{"formula": "tetragonal TaSiP", "sg": "No. 129", "case": "lattice parameters set to TaSiAs values", "xc": "GGA-PBEsol", "resistivity from phonons at 300 K (in the basal plane) [μΩ cm]": 45.53, "resistivity from phonons at 300 K (along c) [μΩ cm]": 55.49, "electron-phonon coupling constant λ": 0.303, "electrons' mean free path at 300 K [nm]": 6.668}
{"formula": "tetragonal Ba2MgS2Br2", "sg": "No. 139", "case": "-2% (100) biaxial strain", "xc": "GGA-PBEsol", "remark": "without LO-TO splitting", "highest zone-center phonon [cm⁻¹]": 429}
{"formula": "monoclinic ordered AuBS0.5TeSe0.5", "sg": "No. 5", "xc": "TPSSh", "calculated band gap [eV]": 1.18}
{"formula": "monoclinic In2GaAs2Bi", "sg": "No. 8", "xc": "r2SCAN meta-GGA", "remark": "without LO-TO splitting", "highest zone-center phonon [cm⁻¹]": 242}
{"formula": "tetragonal CaAgGa2Ge", "sg": "No. 107", "xc": "MACE-MPA-0 (machine-learned potential)", "lowest optical phonon at the zone centre (negative if imaginary) [cm⁻¹]": 56.82}
{"formula": "InGa3As3N", "sg": "Pm", "case": "+2.4% uniaxial strain along [001]", "xc": "PET-MAD-S 1.6 (machine-learned potential)", "volume [Å³ per atom]": 21.0}
{"formula": "Ca3GeO", "sg": "Imma", "xc": "HSE06 hybrid DFT", "calculated band gap [eV]": 0.62, "measured": "band gap 0.8 eV (powder, diffuse reflectance)"}
{"formula": "trigonal Mg2Al2S2Se3", "sg": "No. 164", "xc": "DD-RSH-CAM", "calculated smallest direct gap [eV]": 3.029}